Q: What does MACE-MPA-0 (machine-learned potential) give for the actinium oxybromide (1 0 1) surface in P4/nmm, tetragonal (11.1 Å film)?
A: The surface energy per unit area is 0.7 J/m2.

Q: What does DFT (PBEsol) give for antimony on the selenium site in NpOSe in P4/nmm, tetragonal (1 in 8)?
A: The unit cell dimension a is 3.823 angstrom, the c is 6.976 angstrom, the mean distance between the dopant and its 13 nearest neighbours is 3.190 angstrom and the per-atom volume change ΔV/V0 is 1.678 %.

Task: estimate the DFT (PBEsol) result for carbon on the nitrogen site (next to 4 Cr, 1 Mo and 1 Ta) in TaMo2CrN2 in P4mm, tetragonal (1 in 8).
Answer: DOS within ~0.4 eV of EF 0.546 states/eV per atom, spin polarization near EF 21.70 %, total spin magnetic moment of the cell 6.856 μ_B and largest local magnetic moment (spin contribution) 1.754 μ_B

Task: estimate the HISS result for a 2D slab of neptunyl fluoride in R-3m, rhombohedral (3 layers).
Answer: net magnetization 0.2 μ_B/atom

Q: What does WC give for NbNiSi in Pnma, orthorhombic?
A: The DOS within ~0.4 eV of EF is 0.621 states/eV per atom.

Q: What does r2SCAN-L give for CaCuIn in P31m, trigonal?
A: The DOS within ~0.4 eV of EF is 0.568 states/eV per atom.

Task: estimate the PBEsol+DMFT result for chromium on the aluminum site in rhombohedral BiAlO3 in R3c, rhombohedral (1 in 8).
Answer: largest long-lived d-shell local moment in the paramagnetic state 2.904 μ_B and max. d-shell μ_inst 3.041 μ_B

Task: estimate the hybrid DFT (HSE06) result for the MnFe2PtNi2 (1 1 0) surface in P4mm, tetragonal (5.6 Å film) (remark: not the ground state; doubtful: the cells may be in different spin or electronic states, so their differences needn't come from the stated change).
Answer: DOS within ~0.2 eV of EF 0.199 states/eV per atom, spin polarization near EF 14.49 % and largest local magnetic moment (spin contribution) 4.371 μ_B

Q: What does optB88-vdW give for dihafnium sulfide in P-3m1, trigonal?
A: The computed VBM–CBM gap is 0.0 eV.

Q: What does DFT (PBEsol) give for the Mn4FeAl5 (1 1 0) surface in P4/mmm, tetragonal (7.9 Å film)?
A: The net magnetization is 1.1 μ_B/atom.

Q: What does r2SCAN+SOC give for the Nb5SiAs2 (1 0 0) surface in I4/mcm, tetragonal (10.0 Å film)?
A: The WF is 4.1 eV.

Task: estimate the DFT (r2SCAN) result for arsenic on the oxygen site (2-fold site) in zinc tungstate in P2/c, monoclinic (1 in 16).
Answer: unit cell dimension a 4.800 angstrom, lattice parameter b 7.104 angstrom, c 4.818 angstrom, average distance from the dopant site to its nearest neighbor 2.356 angstrom and per-atom volume change ΔV/V0 24.70 %

Task: estimate the MS1 result for the VWMoRu (1 1 0) surface in F-43m, cubic (8.7 Å film) (remark: doubtful: it includes the strain energy of another functional's geometry).
Answer: surface energy per unit area 3.0 J/m2

Q: What does DFT (PBEsol) give for Sc5Co4Ga in P4/mmm, tetragonal?
A: The net magnetization is 0.1 μ_B/atom.

Task: estimate the DFT (r2SCAN) result for molybdenum on the silver site in silver dicyanamide in Pnma, orthorhombic (1 in 8) (remark: doubtful: differences from other cells or methods may come from unequal k-meshes, smearings or other settings).
Answer: largest local magnetic moment (spin contribution) 2.483 μ_B

Q: What does rMS-RPBEl give for B substituting for In in zinc-blende InAs in F-43m (6.25% B)?
A: The computed HOMO-LUMO gap is 0.000 eV.

Task: estimate the DFT (PBEsol) result for Zr5TiN6 in P-3m1, trigonal.
Answer: DOS within ~0.4 eV of EF 0.331 states/eV per atom

Q: What does mBJ give for KLiCdO2 in C2/m?
A: The conduction-band effective mass is 0.55 m0.

Task: estimate the DFT (PBEsol) result for skutterudite BaPt4Ge12.
Answer: DOS within ~0.4 eV of EF 0.484 states/eV per atom

Task: estimate the vdW-DF-cx result for the Rb2MgCl2Br2 (1 0 0) surface in I4/mmm, tetragonal (5.0 Å film).
Answer: IP 5.7 eV

Task: estimate the r2SCAN+SOC result for the InAlBP3 (1 1 0) surface in Pmn21, orthorhombic (10.5 Å film) (remark: doubtful: it includes the strain energy of another functional's geometry).
Answer: surface energy per unit area 1.0 J/m2

Task: estimate the r2SCAN+SOC result for Ca6Zn5Ga in Cmmm, orthorhombic (remark: doubtful: it includes the strain energy of another functional's geometry).
Answer: formation enthalpy -0.3 eV atom⁻¹

Task: estimate the DFT (PBEsol) result for the Ni5Ga2Sb (1 0 0) surface in I4/mmm, tetragonal (5.6 Å film).
Answer: DOS within ~0.2 eV of EF 0.757 states/eV per atom

Q: What does revTPSS give for Sn3GeO4 in P1, triclinic (remark: doubtful: it includes the strain energy of another functional's geometry)?
A: The mixing enthalpy with respect to Pca21 GeO and Pca21 SnO is -4.590 meV atom⁻¹.

Task: estimate the DFT (r2SCAN) result for α-lithium oxide.
Answer: atomic volume 8 A^3/atom
Measurements on it find a volume of 8.18 Å³/atom (diffraction).

Task: estimate the PBEsol+DMFT result for Hf6VZn5 in Cmmm.
Answer: computed VBM–CBM gap 0.0 eV

Q: What does PET-OMAD-S (machine-learned potential) give for Al2PAs in R-3m, rhombohedral?
A: The formation enthalpy is -0.3 eV atom⁻¹.

Task: estimate the hybrid DFT (HSE06) result for a thin (100)-oriented layer of SrMgAg (about 8 Å thick (on the ordered crystal's own axes), with Au for the outermost Ag).
Answer: WF 3.4 eV

Task: estimate the DFT (r2SCAN) result for a neutral silicon-on-nickel antisite (site 1 of 3) in Ca2Ni4AlSi3 in P-4m2, tetragonal (30-atom cell).
Answer: average displacement of first-nearest-neighbor atoms away from the defect site 0.100 angstrom and maximum host-atom displacement 0.111 angstrom

Task: estimate the DFT (r2SCAN) result for La substituting for Y (14-fold site) in Y5Pd4In in P4/mmm (1 in 20).
Answer: substitutional energy 0.3 eV

Task: estimate the PET-OMat-S (machine-learned potential) result for a neutral calcium vacancy defect in Ca2RhIn3 in P63/mmc, hexagonal (36-atom cell, from the pure elements).
Answer: formation enthalpy 1.8 eV

Q: What does DFT-LDA give for tantalum on the niobium site in Ti2NbB4 in Immm, orthorhombic (1 in 5)?
A: The DOS within ~0.4 eV of EF is 0.327 states/eV per atom.